Simulation summary

[DFT-HSE06] orthorhombic LiSb₃O₄Br₂ [Amm2], in the LiSb₃O₄Cl₂ lattice: calculated min. direct gap = 3.503 eV
[DFT-PBEsol] CsRbMg2P2 [P4mm]: directionally averaged long-wavelength refractive index = 2.557
[DFT-r2SCAN] orthorhombic Mg₃WP₃ [Cmcm]: minimum optical phonon frequency ω_min at the Γ point (imaginary modes negative) = -48.86 1/cm
[DFT-r2SCAN] Mg2GeO4 [Cmc21], at 5 GPa: volume = 9.1 A^3/atom [measured: Mg2GeO4 (Fd-3m) at ambient pressure: volume 10.01 Å³/atom (diffraction)]
[PBEsol+DMFT] tetragonal BaRhIrSn₂ [I4̄m2]: largest long-lived d-shell local moment in the paramagnetic state = 0.044 Bohr magnetons, max. instantaneous d moment = 1.137 Bohr magnetons, m*/m_band = 1.045
[vdW-DF2] trigonal TlMgInCl₆ [P312]: calculated bandgap = 2.76 eV
[SevenNet-l3i5 (machine-learned potential)] trigonal PtAgCu [P3m1]: minimum optical phonon frequency ω_min at the Γ point (imaginary modes negative) = 57.00 1/cm
[MACE-MPA-0 (machine-learned potential)] tetragonal Sc₂RhPd [P4/mmm]: E_form = -0.97 eV/atom